{"formula": "ScYN₂(110) surface", "sg": "P4/mmm", "case": "7.1 Å thick layer", "xc": "HSE03", "calculated bandgap energy [eV]": 0.95}
{"formula": "HfTiO4", "sg": "I-4m2", "case": "(100) surface, 3.9 Å film", "xc": "HSE03", "calculated bandgap energy [eV]": 5.09, "experiment": "HfTiO4 (orthorhombic, Pbcn): optical gap = 3.42 eV (film, as deposited, indirect allowed transition, XPS Hf:Ti 0.48:0.52, optical absorption)"}
{"formula": "zinc-blende HgSe(110) surface", "sg": "F4̄3m", "case": "8.9 Å thick layer", "xc": "HSE", "calculated bandgap energy [eV]": 1.27, "experiment": "bulk HgSe (F-43m): band gap = 0.0 eV (zero-gap material)"}
{"formula": "NiRuGe₂(100) surface", "sg": "Pmn2₁", "case": "7.9 Å thick layer", "xc": "GGA-PBEsol", "calculated bandgap energy [eV]": 0.00}
{"formula": "MgCdS₂(112̄0) surface", "sg": "P3m1", "case": "8.2 Å thick layer", "xc": "GGA-PBEsol", "calculated bandgap energy [eV]": 2.49}
{"formula": "NaCl-type SrS", "xc": "HSE03", "calculated bandgap energy [eV]": 3.22, "experiment": "band gap = 4.32 eV (an indirect gap, at an unstated temperature)"}
{"formula": "ZrHfGeSiO₈", "sg": "I4̄", "xc": "GGA-PBE", "calculated bandgap energy [eV]": 4.19}
{"formula": "beta-Cu2HgI4", "sg": "I-42m", "case": "(101) surface, 16.7 Å film", "xc": "HSE", "calculated bandgap energy [eV]": 1.92, "experiment": "Cu2HgI4 (I-42m): band gap = 1.96 eV (film, optical measurement)"}
{"formula": "RuIr", "sg": "P4/mmm", "case": "(110) surface, 5.7 Å film", "xc": "GGA-PBE", "calculated bandgap energy [eV]": 0.00}
{"formula": "Cd₂SrSb₂(112̄0) surface", "sg": "P3̄m1", "case": "4.8 Å thick layer", "xc": "GGA-PBEsol", "calculated bandgap energy [eV]": 1.44}
{"formula": "InAlO3", "sg": "Cc", "case": "(010) surface, 6.1 Å film", "xc": "GGA-PBEsol", "calculated bandgap energy [eV]": 2.09}
{"formula": "Sn2ZnO3", "sg": "C2/m", "case": "(100) surface, 8.9 Å film", "xc": "LDA", "calculated bandgap energy [eV]": 1.90}
{"formula": "monoclinic GaInO₃(100) surface", "sg": "C2/m", "case": "19.4 Å thick layer", "xc": "HSE06@PBE", "remark": "doubtful: differences from other cells or methods may come from unequal k-meshes, smearings or other settings", "calculated bandgap energy [eV]": 3.13, "experiment": "bulk GaInO3 (β-Ga2O3 type, C2/m): band gap = 3.3 eV (approximate)"}
{"formula": "Sn₂SeTe", "sg": "C2/m", "case": "sheet, 1-layer slab", "xc": "LDA", "calculated bandgap energy [eV]": 0.66}
{"formula": "O1-NiO₂", "case": "sheet, N = 2 layers", "xc": "rev-vdW-DF2", "calculated bandgap energy [eV]": 0.96}
{"formula": "Mg₃STe₂", "sg": "P3̄m1", "xc": "WC", "calculated bandgap energy [eV]": 0.43}
{"formula": "beta-NaFeO2-type MgSiN₂(100) surface", "case": "5.3 Å thick layer", "xc": "GGA-PBE", "calculated bandgap energy [eV]": 2.29, "experiment": "bulk MgSiN2 (wurtzite-type superstructure, orthorhombic, Pna21): band gap = 5.6 eV (powder, X-ray absorption and emission spectroscopy)"}
{"formula": "BaCd₂SbBi(112̄0) surface", "sg": "P3m1", "case": "7.4 Å thick layer", "xc": "revPBE", "calculated bandgap energy [eV]": 0.45}
{"formula": "CoRuSi₂(100) surface", "sg": "P2₁", "case": "4.6 Å thick layer", "xc": "r²SCAN", "calculated bandgap energy [eV]": 0.00}
{"formula": "AlSc₃YN₅", "sg": "Cm", "xc": "vdW-DF-C09", "calculated bandgap energy [eV]": 0.16}
{"formula": "Zn12SeSTe10", "sg": "P1", "xc": "HSE06@PBE", "calculated bandgap energy [eV]": 2.01}
{"formula": "Mg4AsBr5", "sg": "P-62m", "xc": "GGA-PBEsol", "calculated bandgap energy [eV]": 1.73}
{"formula": "TiZrO₄(110) surface", "sg": "C2/m", "case": "11.0 Å thick layer", "xc": "HSE", "calculated bandgap energy [eV]": 4.87, "experiment": "bulk TiZrO4 (alloy, Pbcn): band gap = 3.65 eV (diffuse reflectance at room temperature)"}
{"formula": "rock-salt MgSe(001) surface", "sg": "Fm3̄m", "case": "10.9 Å thick layer", "xc": "PW91", "calculated bandgap energy [eV]": 2.14, "experiment": "bulk MgSe (zincblende, F-43m): band gap = 4.0 eV"}
{"formula": "Pb₃SSeTe(112̄0) surface", "sg": "P3m1", "case": "8.7 Å thick layer", "xc": "HSE06@PBE", "calculated bandgap energy [eV]": 1.62}
{"formula": "ZrSnS4", "sg": "P2/m", "xc": "HSE", "calculated bandgap energy [eV]": 0.78}
{"formula": "Bi2OS2", "case": "sheet", "xc": "GGA-PBEsol", "calculated bandgap energy [eV]": 1.87}
{"formula": "O3-type NaCrS2", "sg": "R-3m", "case": "(11-20) surface, 8.8 Å film", "xc": "HSEsol", "calculated bandgap energy [eV]": 1.20}
{"formula": "BiNa₂SbO₄(100) surface", "sg": "C2", "case": "8.8 Å thick layer", "xc": "PBE+D3", "calculated bandgap energy [eV]": 1.79}
{"formula": "YCl3", "sg": "C2/m", "case": "sheet, 1 layer", "xc": "r2SCAN+D3(BJ)", "calculated bandgap energy [eV]": 5.59}
{"formula": "SnGeSe₄", "case": "sheet", "xc": "HSE", "calculated bandgap energy [eV]": 0.90}
{"formula": "BiLiMg(110) surface", "sg": "F4̄3m", "case": "11.4 Å thick layer", "xc": "GGA-PBEsol", "calculated bandgap energy [eV]": 0.00, "experiment": "bulk BiLiMg (antifluorite type, F-43m): band gap = 0.4 eV"}